B1 InN by r²SCAN (remark: without LO-TO splitting) → maximum zone-center phonon frequency (no LO-TO splitting) 283 cm^-1; vs measured: InN (F-43m): highest zone-centre phonon 457 cm⁻¹ (film, Raman scattering)
AlGaS2Te (Pmm2) by HSE06 → calculated minimum vertical band gap 3.321 eV, directionally averaged hole effective mass (harmonic mean) 2.015 m₀
ordered InSb0.2As0.8 (I4/mmm), external pressure of 1 GPa by r²SCAN → average DOS within approximately ±0.2 eV of the Fermi level 0.500 states/eV per atom
OsCuO3 (R-3) by PBEsol+DMFT → max. long-lived d moment (PM state) 0.837 Bohr magnetons, largest instantaneous d-electron local moment 0.976 Bohr magnetons